DFT results

GGA-PBE run on AlMoCo6 (P-6m2), +0.8% biaxial strain in the (11-20) plane finished: density of states within about 0.2 eV of the Fermi level = 1.138 states/eV per atom, spin polarisation near the Fermi level = -62.79 %, largest spin moment on one atom = 1.056 μB, energy relative to the unstrained cell = 1.505 meV/atom, mean in-plane stress, positive in tension = 2.880 GPa
GGA-PBEsol run on B4 zinc oxide finished: lowest optical phonon at the zone centre (negative if imaginary) = 87.45 cm⁻¹
GGA-PBE run on Al2AsP (Cm) (remark: doubtful) finished: electron effective mass = 0.32 electron masses
GGA-PBE run on Co2NiSi2V (Pmn2_1), at 6 GPa finished: longest distance from V to its first shell of neighbours = 2.828 Å, change in volume = -2.782 %
PBE+D3(BJ) run on CdHgSTe (P-4m2) finished: shear modulus (Hill average) = 10.00 GPa, Young's modulus (Hill average) = 28.06 GPa, elastic constant C11 = 72.22 GPa, elastic constant C12 = 30.08 GPa, elastic constant C13 = 42.35 GPa, elastic constant C33 = 56.10 GPa
HSE06@PBE run on zinc blende ZnS, at 2 GPa finished: calculated smallest direct gap = 3.292 eV; vs experiment: ZnS (zincblende, F-43m) at ambient pressure: band gap 3.68 eV (300 K)
SevenNet-0 (machine-learned potential) run on NbO4Ti (R-3m) finished: formation energy = -2.6 eV per atom
GGA-PBE run on BiCl3 (bismuth chloride), sheet, +1.6% uniaxial strain in its plane, at right angles to a shortest lattice vector finished: mean distance to the nearest neighbour = 2.752 Å, height between the outermost atoms = 3.134 Å, shortest distance from Cl to its first shell of neighbours = 2.751 Å, longest distance from Cl to its first shell of neighbours = 2.756 Å, transverse strain in the plane = -0.937 %
GGA-PBE run on CdZnTe2 (P-4m2), -2% biaxial strain in the (001) plane finished: electron effective mass = 0.07 electron masses
GGA-PBE run on AlGaO3 (Pm-3m) finished: volume = 10 Å³ per atom
GGA-PBE run on CaRh2O4 (Fd-3m), +4.5% shear strain between [001] and [110] (remark: doubtful) finished: hole mass (harmonic mean over directions) = 2.316 m_e
CHGNet 0.3.0 (machine-learned potential) run on Zn2SeS (P-4m2), +1% biaxial strain in the (001) plane finished: volume = 22 Å³ per atom
DFT-LDA run on C8PbSi7 (P3m1), at 4 GPa finished: lattice constant a = 3.118 Å, lattice constant c = 20.59 Å, density = 4.786 g/cm³, mean distance to the nearest neighbour = 1.879 Å, shortest distance from C to its first shell of neighbours = 1.810 Å, longest distance from C to its first shell of neighbours = 1.903 Å
GGA-PBEsol run on NaCl-type lanthanum arsenide finished: volume = 29 Å³ per atom; vs experiment: volume 29.09 Å³/atom (diffraction)
GGA-PBE run on C3Ge3Si5Zr (Pm), at 8 GPa finished: calculated band gap = 0.0 eV
GGA-PBEsol run on GeO7Sc2Si (Cm), -3% biaxial strain in the (001) plane finished: lattice constant a = 6.283 Å, lattice constant b = 8.354 Å, lattice constant c = 4.947 Å, density = 3.942 g/cm³, mean distance to the nearest neighbour = 1.747 Å, shortest distance from Ge to its first shell of neighbours = 1.759 Å
DFT-LDA run on CuHfN2 (P3m1), -4.5% uniaxial strain along [0001], other dimensions held (remark: doubtful) finished: uniaxial stress, positive in tension = -19.10 GPa
GGA-PBE run on MgSe2Zn (R-3m), +1% uniaxial strain along [0001] (remark: doubtful: the gap is so narrow that the bands may be inverted) finished: electron effective mass = 0.21 electron masses
r²SCAN run on Au2CuInSb (P3m1) finished: volume = 20 Å³ per atom
TPSS run on Nb2O10PTa (Pm) finished: hole mass (harmonic mean over directions) = 1.910 m_e
GGA-PBEsol run on zinc blende cadmium sulfide (F-43m) finished: bulk modulus = 62 GPa; vs experiment: CdS (hexagonal, P63mc): bulk modulus 59 GPa (293 K, polycrystal average from single-crystal data)
GGA-PBE run on Hf2Ti3N5 (R-3m), -1.5% uniaxial strain along [0001], other dimensions held finished: mean distance to the nearest neighbour = 2.167 Å, shortest distance from Ti to its first shell of neighbours = 2.138 Å, longest distance from Ti to its first shell of neighbours = 2.162 Å
r²SCAN run on W2CrAlN2 (P4mm), -1.5% biaxial strain in the (001) plane, other dimensions held finished: calculated band gap = 0.0 eV
SCAN run on O6PbSr2Ti (P4/mmm) finished: electron effective mass = 0.22 electron masses
GGA-PBEsol run on Cd3Mg2O5 (R3m) finished: formation energy = -1.6 eV per atom
GGA-PBEsol run on AlGa2N3 (P3m1), at 9 GPa finished: hole mass (harmonic mean over directions) = 0.642 m_e
GGA-PBE run on AlIn3P4 (Amm2), -1% uniaxial strain along [010] finished: longest distance from Al to its first shell of neighbours = 2.456 Å, mean transverse strain = 0.265 %
GGA-PBEsol run on LaAgOS (lanthanum silver oxysulfide) (P3m1), +2.4% uniaxial strain along [1-100] finished: lattice constant a = 4.188 Å, lattice constant c = 5.773 Å, density = 5.713 g/cm³, mean distance to the nearest neighbour = 2.379 Å, shortest distance from La to its first shell of neighbours = 2.368 Å, longest distance from La to its first shell of neighbours = 2.438 Å; vs experiment: unstrained LaAgOS (P4/nmm): density 6.3 g/cm³ (directly measured, not from X-ray cell, measured density)
GGA-PBEsol run on Ge3N8Si3 (C2), +4.5% biaxial strain in the (100) plane finished: longest distance from Ge to its first shell of neighbours = 1.890 Å, strain normal to the (100) plane = -4.929 %
HSE06@PBE run on KSbO2 (R-3m) finished: calculated smallest direct gap = 2.512 eV
GLLB-SC run on AlGa2InO6 (R3) (remark: doubtful) finished: hole mass (harmonic mean over directions) = 1.828 m_e
MACE-MPA-0 (machine-learned potential) run on HfNb3O8 (Pmmm), -0.8% biaxial strain in the (001) plane finished: energy relative to the unstrained cell = 2.117 meV/atom, mean in-plane stress, positive in tension = -3.451 GPa